compound, space group, case, measured, method, result
Mn5Ga2N, Cmmm, (010) surface, -, RPBE, RPBE ΔE_ads(*H) -0.11 eV; RPBE ΔE_ads(*N) -0.62 eV; DFT-RPBE ΔΔE_ads(H − N) 0.51 eV
Ca₃Ge₂Li₄N₆(201̄) surface, C2/m, -, -, r²SCAN, ionization potential 3.64 eV
double perovskite Ba2MgWO6, Fm-3m, -, -, TASK, calculated TASK lowest direct band gap minus fundamental band gap 0.05 eV
CaF₆Sn, Fm3̄m, -, -, r²SCAN, bulk modulus B0 62 GPa
C₄La, C2/m, -, -, r2SCAN+rVV10, crystallographic density Dx 4.91 g/cm³; E_coh per atom 7.25 eV/atom; DOS at the Fermi level 0.263 per eV per atom
Sr8Hf3Ge5O24, I41/a, -, -, "an optimally tuned hybrid (PBE-based, with a spin-orbit correction)", "calculated Eg,dir − Eg,fund (OT hybrid functional) 0.00 eV"
C49 TiSi2, Cmcm, -, density 3.9 g/cm³ (C49), r²SCAN, crystallographic density Dx 4.07 g/cm³; decomposition energy (negative if stable) -14 meV atom⁻¹; E_coh per atom 5.21 eV/atom; DOS at the Fermi level 0.24 per eV per atom
CsO₄RbSc₂, P4/nmm, -, -, r2SCAN+rVV10, calculated band-gap energy 4.09 eV
A-site-ordered perovskite Cu₃Fe₄LaO₁₂, -, -, "ordered moment 4.03 μB (for Fe, 50 K, neutron powder diffraction)", r2SCAN+U, "largest site-resolved magnetic moment 3.92 Bohr magnetons; magnetisation μ0M 0.00 T; lowest energy among non-FM spin configurations, referenced to FM -187 meV per magnetic atom"
Ga3O3(PO4), R3m, -, -, r²SCAN, enthalpy of formation -2.21 eV/atom
O₁₁Sr₄Ti₄(101) surface, Amm2, -, -, r²SCAN, surface energy per unit area 1.13 J/m2
FeMnO₄Y, P2/m, -, -, r²SCAN, crystallographic density Dx 4.94 g/cm³; decomposition energy (negative if stable) 31 meV atom⁻¹; E_coh per atom 5.89 eV/atom
Cd₉Hg₁₁S₁₆Te₄, P4̄, -, -, HSE06, calculated band-gap energy 0.87 eV
CN₄TiZr₄, I4/m, -, -, r²SCAN, V/N 11.8 Å³ per atom
CsAgZrSeS2, P21/m, -, -, r²SCAN, electronic contribution to the dielectric constant from r2SCAN 6.11
Cu₂GeHgS₂Se₂(001) surface, C2, -, -, r²SCAN, surface energy per unit area 0.39 J/m2